YOF (Fddd) by DFT (PBEsol) => formation energy from the elements -3.91 eV/atom [experiment: YOF (R-3m): formation enthalpy -1235 kJ/mol (powder, 298 K, oxide melt drop solution calorimetry)]
Li3OCl (P4/nmm) by optB86b-vdW => net spin moment 0.00 μB/atom
Ag2ZrI6 (R-3), (0001) surface by r2SCAN+rVV10 => ionisation energy 6.03 eV
HgSb2O6 (P-31m) by r2SCAN+rVV10 => net spin moment 0.00 μB/atom